Simulation summary

Q: What does r2SCAN meta-GGA give for the (110) surface plane of PdNi3 (P4/mmm) (3.6 Å film)?
A: The net magnetic moment is 0.69 μB/atom.

Q: What does DFT (PBEsol) give for the (100) surface plane of VSiSb (P4/nmm) (3.5 Å film)?
A: The net magnetic moment is 0.55 μB/atom.

Task: estimate the BEEF-vdW result for the (110) surface plane of CoNiZn2 (Fm-3m) (4.0 Å film).
Answer: net magnetic moment 0.27 μB/atom

Task: estimate the N12 result for the (110) surface plane of V2CrCo (P4/mmm) (4.1 Å film).
Answer: net magnetic moment 0.07 μB/atom

Task: estimate the DFT (PBEsol) result for Ni5Sn (Cmmm) (remark: doubtful).
Answer: net magnetic moment 0.00 μB/atom

Q: What does TASK give for the (110) surface plane of Li4IrO4 (I4/m) (10.1 Å film) (remark: not the ground state)?
A: The net magnetic moment is 0.33 μB/atom.

Task: estimate the DFT (PBEsol) result for a (110) film of Ir2ZnAl (about 13 Å thick, with Co for the outermost Ir).
Answer: net magnetic moment 0.17 μB/atom

Task: estimate the HSE12s result for a slab model of the (0001) surface of CrAl3 (about 9 Å thick, with Ga for the outermost Al).
Answer: net magnetic moment 0.88 μB/atom

Q: What does WC give for Sc3FeRu2Si3 (Amm2)?
A: The net magnetic moment is 0.03 μB/atom.

Task: estimate the DFT (PBEsol) result for full-Heusler MnRu2Sn (remark: not the ground state).
Answer: net magnetic moment 0.77 μB/atom

Q: What does BLYP give for CrTi2ZrN4 (R3m)?
A: The net magnetic moment is 0.26 μB/atom.

Task: estimate the r2SCAN meta-GGA result for the (10-10) surface of MgVN2 (R-3m) (4.2 Å film).
Answer: net magnetic moment 0.05 μB/atom

Task: estimate the WC result for CoNi (P-6m2).
Answer: net magnetic moment 1.21 μB/atom
In the lab, CoNi (alloy, Fm-3m) shows a saturation moment per atom of 1.235 μB (magnetic induction).

Task: estimate the r2SCAN meta-GGA result for a 2D form of manganese thiogallate (R3m) (2 layers).
Answer: net magnetic moment 0.65 μB/atom

Q: What does DFT (PBEsol) give for the (10-10) surface of Cs2UI6 (P-3m1) (7.1 Å film)?
A: The net magnetic moment is 0.22 μB/atom.

Q: What does HSE06+D3(BJ) give for a 2D form of NbFeSe2 (P2_1/c) (1 layer)?
A: The net magnetic moment is 0.49 μB/atom.

Task: estimate the r2SCAN meta-GGA result for L12 FePt3 (Pm-3m).
Answer: net magnetic moment 1.19 μB/atom
Measurements on FePt3 (disordered, Fm-3m) find a saturation moment per atom of 1 μB (disordered by plastic deformation, 24.9 at.% Fe).

Task: estimate the r2SCAN meta-GGA result for the (0001) surface plane of Mn3C2 (R-3c) (4.4 Å film).
Answer: net magnetic moment 1.60 μB/atom

Q: What does r2SCAN meta-GGA give for a slab model of the (110) surface of Pt3Pd2 (about 8 Å thick ({100} on the underlying cubic axes), with Ni for the outermost Pd)?
A: The net magnetic moment is 0.51 μB/atom.

Q: What does DFT (PBEsol) give for a slab model of the (100) surface of Sc4FeCo3 (about 9 Å thick ({110} on the underlying cubic axes), with Ru for the outermost Co)?
A: The net magnetic moment is 0.25 μB/atom.

Task: estimate the r²SCAN-L result for the (010) surface of Co2PtNi4 (Imm2) (8.7 Å film).
Answer: net magnetic moment 0.98 μB/atom

Task: estimate the HSE06 hybrid DFT result for a slab model of the (001) surface of Nb2VC2 (about 11 Å thick (on the ordered crystal's own axes), with Cr for the outermost V).
Answer: net magnetic moment 0.35 μB/atom

Q: What does HSE06 hybrid DFT give for the (11-20) surface plane of KCrOsO6 (P312) (10.2 Å film) (remark: not the ground state)?
A: The net magnetic moment is 0.22 μB/atom.

Q: What does SOGGA give for the (110) surface plane of MnFe3Ni (I4mm) (7.9 Å film)?
A: The net magnetic moment is 1.88 μB/atom.